Calculations on monoclinic Ge₄SSeTe₂ in #6 with TASK yield a calculated min. direct gap of 0.474 eV.
With HSE06@PBE, we obtain for W3MoSe6Te2 in Pmm2 a calculated min. direct gap of 1.376 eV.
With DFT-PBE, we obtain for cubic barium zirconium tin oxide (Ba₂ZrSnO₆) in #225 ((001) in-plane biaxial strain of +2%) a calculated min. direct gap of 3.442 eV. Experiment gives unstrained BaZr0.5Sn0.5O3 (alloy, Pm-3m) a band gap of 4.2 eV (UV-vis diffuse reflectance at room temperature).
With HSE06@PBE, we obtain for trigonal lanthanum lutetium oxide (LaLuO₃) in #156 (uniaxial strain ε = +0.75% along [112̄0]) (remark: doubtful: the k-points may have missed a band edge, or a crossing of bands) a calculated min. direct gap of 6.405 eV. Experimentally, LaLuO3 (Pnma) has an optical gap of 5.6 eV (at an unstated temperature, on a single crystal).
With DFT-HSE06, we obtain for tetragonal barium titanium oxide (Ba₃TiO₅) in #140 a calculated min. direct gap of 4.124 eV.
With HSE06@PBE, we obtain for a sheet of zirconium disulphide (ZrS₂) (+4.8% in-plane uniaxial strain perpendicular to the shortest lattice vector) a calculated min. direct gap of 2.517 eV.
Calculations on hexagonal titanium(IV) oxide (TiO₂) in #180 (pressure: 6 GPa) with r²SCANh yield a calculated min. direct gap of 5.153 eV. In experiments on TiO2 (anatase, I41/amd) at ambient pressure, the smallest direct gap is 3.98 eV (experiment quoted from earlier work).
With GW (G₀W₀@PBE), we obtain for trigonal In₃GaTeSe₃ in #156 a calculated min. direct gap of 0.537 eV.
Calculations on trigonal Zn₆S₃SeTe₂ in #156 with HSE06@PBE yield a calculated min. direct gap of 0.945 eV.
Calculations on tetragonal lithium lead niobium oxide (Li₂PbNb₂O₇) in #139 with DFT-PBEsol yield a calculated min. direct gap of 2.173 eV.
Calculations on orthorhombic SnSiO₄ in #31 ((100) in-plane biaxial strain of +0.75%) with DFT-PBEsol yield a calculated min. direct gap of 1.866 eV.
With mBJ, we obtain for cubic BaSrHfTiO₆ in #216 ((001) in-plane biaxial strain of -2.25%) a calculated min. direct gap of 3.641 eV.
With DFT-PBE, we obtain for monoclinic CdSnGe₂O₇ in #5 a calculated min. direct gap of 2.139 eV.
With DFT-r2SCAN, we obtain for In2AlP3 in Imm2 a calculated min. direct gap of 1.817 eV.
Calculations on trigonal magnesium cadmium sulfide (MgCdS₂) in #156 (uniaxial strain ε = +1.5% along [112̄0]) with HSE06@PBE yield a calculated min. direct gap of 2.806 eV.
Calculations on SrPbZrTiO6 in Pmm2 with HSE03 yield a calculated min. direct gap of 4.181 eV.
Calculations on trigonal Al₄TeSe₂S in #156 with r²SCAN+D3(BJ) yield a calculated min. direct gap of 1.823 eV.
Calculations on monoclinic calcium cadmium bromide (CaCdBr₄) in #10 (uniaxial strain ε = -1.5% along [001]) with PBE+D3(BJ) yield a calculated min. direct gap of 3.049 eV.
Calculations on GeSiO4 in P321 with DFT-PBEsol yield a calculated min. direct gap of 3.655 eV.
Calculations on orthorhombic zinc germanium dinitride in #33 ((001) in-plane biaxial strain of +2%) with DFT-r2SCAN yield a calculated min. direct gap of 1.933 eV. In experiments on unstrained ZnGeN2 (orthorhombic, Pna21), the band gap is 3.3 eV.
With PBE+D3(BJ), we obtain for orthorhombic zirconium(IV) selenide (ZrSe₂) in #29 a calculated min. direct gap of 0.776 eV. In experiments on ZrSe2 (P-3m1), the smallest direct gap is 1.61 eV.
Calculations on trigonal GeSi₅ in #156 with GW (G₀W₀@PBE) yield a calculated min. direct gap of 1.892 eV.
With DFT-PBEsol, we obtain for orthorhombic scandium indium nitride (Sc₄InN₅) in #71 ((010) in-plane biaxial strain of -0.8%) a calculated min. direct gap of 0.782 eV.
Calculations on monoclinic indium scandium oxide (InSc₃O₆) in #8 with PW91 yield a calculated min. direct gap of 3.746 eV.